Calculated properties

Cs$_2$MgH$_4$ in I4/mmm, uniaxial strain ∥ [100]: +0.8% by PBEsol => strain energy E$_s$ 0.144 meV atom⁻¹, uniaxial stress (tension positive) 0.260 GPa
bronze-phase TiO$_2$ by LDA => volume 11.5 Å3/atom [expt.: TiO2 (P42/mnm): volume 10.40 Å³/atom (diffraction)]
wurtz-stannite Cu$_2$CdSiS$_4$, under 2.5 GPa by PBEsol (remark: without LO-TO splitting) => highest-frequency Γ mode without LO–TO splitting 529 cm^-1
Cu$_6$SiO$_8$ in F$\bar{4}$3m by PBEsol => magnetization M 0.33 μB/atom
Ta5Mo in Cmmm by PBEsol => incompressibility 218 GPa
CsErS$_2$ in R$\bar{3}$m by LDA (VWN) => calculated band-gap energy 0.00 eV
Cu2HgSiSe4 in I-42m by PBEsol => incompressibility 69 GPa
ScNi$_2$Al in P6$_3$/mmc by HSE06 => volume 14.4 Å3/atom
GaAl$_2$BAs$_4$ in Amm2 by LDA => E$_f$ -0.19 eV per atom
La2Bi2O4SeS in Pm by MACE-MPA-0 (machine-learned potential) => Hill shear modulus 20.88 GPa, VRH Young's modulus 56.31 GPa, max. Γ phonon freq. (computed cell) 409.0 cm^-1, energy of mixing ΔE$_{mix}$ (reference states: LaBiO$_2$Se and LaBiO$_2$S, both in space group P21/m) 1.724 meV atom⁻¹, Hill-averaged Poisson ratio 0.348, isotropic aggregate V$_P$ 3.612 km s⁻¹
AgCuGa$_2$Se$_4$ in I$\bar{4}$2m by PBEsol => stiffness matrix element C44 32.32 GPa, Hill-averaged Poisson ratio 0.341, isotropic aggregate V$_P$ 4.117 km s⁻¹, polycrystalline transverse sound velocity 2.022 km s⁻¹, Debye temperature Θ$_D$ from the average sound velocity 238.2 K
Zr6Al2GaC3 in C2/m, -3% biaxial strain in the (001) plane, other dimensions held by PET-OMAD-S (machine-learned potential) => min. optical phonon freq. at Γ (imag. as negative) 102.2 cm^-1